Calculated properties

1. t-hafnium oxide: r²SCAN+D3(BJ) average volume per atom 11.0 A^3/atom; vs lab value: HfO2 (P21/c): volume = 11.53 Å³/atom (diffraction)
2. HfMoCo4 (F-43m): DFT-PBEsol average volume per atom 12.3 A^3/atom
3. SrPbCl4 (No. 166), +4.5% uniaxial strain along [11-20]: PET-MAD-S 1.6 (machine-learned potential) average volume per atom 29.0 A^3/atom
4. TiMo (No. 65): DFT-PBE average volume per atom 16.0 A^3/atom
5. KInCu2O4 (No. 38): DFT (LDA) (remark: doubtful: the cells may be in different spin or electronic states, so their differences needn't come from the stated change) average volume per atom 12.4 A^3/atom
6. Ta3NbTi2C6 (C2), at 20 GPa: optB88-vdW average volume per atom 10.3 A^3/atom
7. 2H-silicon carbide (No. 186): DFT-PBE average volume per atom 10.5 A^3/atom; vs lab value: volume = 10.34 Å³/atom (diffraction)
8. Si3Ge5 (No. 215), +1% biaxial strain in the (001) plane: Tersoff (force field) average volume per atom 21.9 A^3/atom
9. IrCo3 (No. 221): DFT-PBE (remark: doubtful) average volume per atom 11.9 A^3/atom
10. stannite copper cadmium tin selenide (No. 121), at 1 GPa: DFT-r2SCAN average volume per atom 24.2 A^3/atom; vs lab value: Cu2CdSnSe4 (I-42m) at ambient pressure: volume = 24.26 Å³/atom (diffraction)
11. Ga2Al2P3As (No. 38), -2.4% uniaxial strain along [010]: PBEsol+D3 average volume per atom 20.6 A^3/atom
12. Co3Ni2Si10 (No. 12): MACE-MPA-0 (machine-learned potential) average volume per atom 13.1 A^3/atom